MnCoGe in P6_3/mmc / r2SCAN / D(E) averaged from about 0.2 eV below to about 0.2 eV above EF 0.548 states/eV per atom / spin polarisation in the vicinity of the Fermi level -10.67 % / maximum site-projected spin moment 3.410 μB [measured: ordered moment = 2.4 μB (hexagonal Ni2In-type, for Mn, NMR)]
Ir3PtCu in R3m, at 2.5 GPa / r2SCAN / D(E) averaged from about 0.2 eV below to about 0.2 eV above EF 1.072 states/eV per atom